Simulation summary

UFe4Al8 (I4/mmm) / DFT-PBEsol / DOS near E_F (about ±0.4 eV) 0.967 states/eV per atom / spin polarization near the Fermi level 20.82 % / largest single-site spin moment (m_max) 1.288 μ_B; vs experimental value: ordered moment = 1.08 μB (for Fe, the antiferromagnetic component of a canted Fe moment, at 4.2 K, by neutron diffraction, on a single crystal)
β-Ca3N2 / r2SCANh / mean atomic volume 18.2 Å3/atom
Sn8GePb7 (P-4) / mBEEF (remark: doubtful: it includes the strain energy of another functional's geometry) / formation energy from the elements 0.07 eV/atom
Co7Cu (Fm-3m) / DFT-PBEsol / DOS near E_F (about ±0.2 eV) 1.151 states/eV per atom / spin polarization near the Fermi level -74.00 % / largest single-site spin moment (m_max) 1.566 μ_B
TaTcIrAl (P4/nmm) / DFT-r2SCAN / mean atomic volume 14.9 Å3/atom
AuCu4NiSn2 (Amm2) / SevenNet-0 (machine-learned potential) (remark: without LO-TO splitting) / ω_max(Γ) 203 cm-1
Mn6CN2 (P-31m) / PET-OMat-S (machine-learned potential) / bulk modulus B 134 GPa
Cu2HgSnS4 (Aem2) / DFT-PBEsol / mean atomic volume 21.1 Å3/atom
Sc5Ir4Pd (P4/mmm) / MACE-MPA-0 (machine-learned potential) / shear modulus (VRH average) 58.37 GPa / polycrystalline Young's modulus (Hill) 154.8 GPa / second-order elastic constant C11 215.2 GPa / second-order elastic constant C12 115.8 GPa / second-order elastic constant C13 123.1 GPa / second-order elastic constant C33 183.8 GPa
Sr2AlTaO6 (P4/mmm), ordering with P4/mmm symmetry, 33% of pairs unlike / DFT-r2SCAN / mean atomic volume 12.1 Å3/atom
C12H4F4Br2O2 (P-1) / DFT (LDA) (remark: doubtful) / electron effective mass m* 2.17 mₑ
C10H10Fe (P21/c) / r2SCAN+D3(BJ) / a-axis length 5.675 angstrom / b-axis length 8.014 angstrom / unit-cell edge length c 9.941 angstrom / ρ_calc 1.664 g/cc / mean nearest-neighbour distance 1.124 angstrom / β angle of the conventional unit cell 124.8 deg
CaZn2O3 (P3m1) / MACE-MPA-0+D3(BJ) (machine-learned potential) / formation energy from the elements -1.97 eV/atom
BaIrRhO6 (P312) / DFT-PBEsol / mean atomic volume 14.7 Å3/atom
FeRh4AgGa2 (P4/mmm) / DFT-r2SCAN (remark: doubtful: it includes the strain energy of another functional's geometry) / formation energy from the elements -0.38 eV/atom
Sc2MnS (Cmcm) / PET-OMat-S (machine-learned potential) (remark: doubtful: it relaxed to a cell whose proportions differ from the given one's by over 8%) / bulk modulus B 88 GPa
WTiMoS6 (P3m1) / GFN1-xTB (tight binding) (remark: doubtful: it relaxed to a cell whose proportions differ from the given one's by over 8%) / DOS near E_F (about ±0.2 eV) 0.460 states/eV per atom
MgHgGe2P4 (I-4), -1.2% strain applied along the [001] axis / SevenNet-0+D3(BJ) (machine-learned potential) / strain energy E_s 0.310 meV/atom / axial stress under uniaxial loading (tensile positive) -0.373 GPa
Nb2ZrTaW4Si4 (Amm2) / DFT-HSE06 / calculated VBM–CBM gap 0.00 eV
Ru5Rh (C2/m), +2.4% biaxial strain in the (001) plane / r2SCAN+rVV10 / DOS near E_F (about ±0.4 eV) 0.913 states/eV per atom
V5Mo3 (P4/mmm) / TPSS / DOS near E_F (about ±0.2 eV) 1.056 states/eV per atom
Cr8Ru (I4/mmm) / DFT-PBEsol / mean atomic volume 11.4 Å3/atom
Ta4Nb3 (I4/mmm) / PET-OMat-S (machine-learned potential) / lowest q = 0 optical phonon frequency ν_opt (minus sign if imaginary) 32.34 cm-1
MgHg2S3 (Cm), ordered, space group Imm2 / TASK / median energy of optical transitions 5.880 eV
V6AgAu (Pm-3) / MS2 (remark: doubtful: it includes the strain energy of another functional's geometry) / formation energy from the elements 0.08 eV/atom
InB3N3Sb (Cm) / HSE12s (remark: doubtful: it relaxed to a cell whose proportions differ from the given one's by over 8%) / mean atomic volume 18.5 Å3/atom
WIr2Co (Ama2) / DFT (LDA) / mean atomic volume 13.2 Å3/atom
Hf2OsPdP2 (P-4m2) / MS1 / mean atomic volume 17.7 Å3/atom
Rb2PtBrCl2I (Amm2) / DFT-PBEsol / calculated minimum direct energy gap 1.381 eV
Rb2NaBi (P63/mmc), cell parameters taken from K2NaBi / DFT-HSE06 / calculated minimum direct energy gap 0.512 eV / shear modulus (VRH average) 9.49 GPa / polycrystalline Young's modulus (Hill) 24.25 GPa / second-order elastic constant C11 32.43 GPa / second-order elastic constant C12 11.88 GPa / second-order elastic constant C13 9.74 GPa
Fe7Sn (I4/mmm), uniaxial ε_[001] = -3%, ε_⊥ = 0 / DFT-r2SCAN / DOS near E_F (about ±0.2 eV) 0.502 states/eV per atom / spin polarization near the Fermi level -32.73 % / largest single-site spin moment (m_max) 2.654 μ_B
Ag5SbS4 (C2/m), +2% uniaxial strain along [100], other dimensions held / DFT-PBEsol / strain energy E_s 2.794 meV/atom / axial stress under uniaxial loading (tensile positive) 2.336 GPa